Calculated properties

- CuNiCa2 (space group Amm2, #38): PBEsol (remark: without LO-TO splitting) top optical phonon 232 cm-1
- RhAuMg2 (space group P4/mmm, #123): HSE06 theoretical band gap 0.0 eV
- ordered Hf0.5Ti2.5In (space group Cmmm, #65): r²SCAN mean distance from Hf to its 12 nearest neighbours 2.988 Å
- PbSe2 (lead diselenide) (space group I4/mcm, #140), under biaxial strain of +1.5% in the (001) plane, other dimensions fixed: PET-MAD-S 1.6 (machine-learned potential) (remark: without LO-TO splitting) top optical phonon 244 cm-1
- HgAgCuSiTe4 (space group I-4, #82): HSE06 lattice constant a 6.255 Å, lattice constant c 12.21 Å, density 6.331 g/cm³, mean distance to the nearest neighbour 2.616 Å
- InZnTiZr (space group P4mm, #99): HISS (remark: without LO-TO splitting) top optical phonon 222 cm-1
- GeSeTe (space group C2/m): rev-vdW-DF2 volume 27 Å³/atom
- ordered InP0.75As0.25 (space group Pmm2, #25): GFN1-xTB (tight binding) lowest optical phonon at the zone centre (negative if imaginary) 37.01 cm⁻¹
- SrCaPtAu (space group F-43m): PET-MAD-S 1.6 (machine-learned potential) shear modulus (Hill average) 22.53 GPa, Young's modulus (Hill average) 59.64 GPa, elastic constant C11 92.16 GPa, elastic constant C12 38.57 GPa, elastic constant C44 20.06 GPa, Poisson's ratio (Hill average) 0.324
- ordered Ga0.8Al0.2N (space group I-4m2, #119), at 4 gigapascals: r²SCAN volume 11 Å³/atom
- Au2TaMg (space group I4/mmm, #139), using the MgTaIr2 cell parameters: r2SCAN+SOC density of states within about 0.2 eV of the Fermi level 0.474 states/eV per atom, mean Fermi velocity 5.474 10⁵ m/s
- InAg2NaCl6 (space group R3, #146), -3% (0001) biaxial strain: HSE06 theoretical band gap 3.3 eV
- AlAs (aluminium arsenide) (space group P4_2/mnm, #136), uniaxially strained by -1.2% along [110]: PBEsol (remark: without LO-TO splitting) top optical phonon 376 cm-1; vs experiment: unstrained AlAs (zinc blende, F-43m): highest zone-centre phonon = 363 cm⁻¹ (Raman)
- Cu2BaAs2 (space group P4/nmm, #129), using the BaCu2Sb2 cell parameters: PBEsol density of states within about 0.2 eV of the Fermi level 0.421 states/eV per atom
- Sr2GaO3H (space group I4mm): PBEsol volume 13 Å³/atom
- Co4AuSc (space group F-43m, #216): r²SCAN volume 13 Å³/atom